Calculated properties

Within r²SCAN, LuHf₂₀Ag₃Sn₁₂ (space group P-31m) (NSP calculation) is found to have an average volume per atom of 21.2 Å³/atom.

Within r²SCAN, ZrCoSi (space group Pnma) is found to have an average volume per atom of 14.8 Å³/atom.

TlBrCl (space group Fmm2) was studied in r2SCAN+rVV10, where its average volume per atom equals 34.7 Å³/atom.

DyPt₃Si₂ (space group C2/m) was studied in r²SCAN, where its average volume per atom equals 16.7 Å³/atom.

Within r2SCAN+rVV10, Ba₇Al₄Sb₉ (space group Pmmn) is found to have an average volume per atom of 35.3 Å³/atom.

Within r2SCAN+rVV10, orthorhombic indium(II) sulfide is found to have an average volume per atom of 23.7 Å³/atom. Experimentally, it has a volume of 23.29 Å³/atom (diffraction).

Within GGA-PBEsol, Mo₆Co₇ mu phase is found to have an average volume per atom of 12.3 Å³/atom. Experimentally, Mo6Co7 (R-3m) has a volume of 12.90 Å³/atom (diffraction).

TbNi₆Si₄ (space group P-6m2) was studied in r²SCAN, where its average volume per atom equals 12.4 Å³/atom.

Within r2SCAN+rVV10, chalcopyrite copper aluminum sulfide is found to have an average volume per atom of 18.2 Å³/atom. In experiments on CuAlS2 (I-42d), the volume is 18.38 Å³/atom (diffraction).

Within HSE06, Ge5Te6 (space group R-3m) is found to have an average volume per atom of 27.6 Å³/atom.

Within r²SCAN, Ba3PbO4 (space group Pmn21) is found to have an average volume per atom of 20.7 Å³/atom.

Pt3Ge4 (space group R-3m) was studied in r²SCAN, where its average volume per atom equals 17.6 Å³/atom.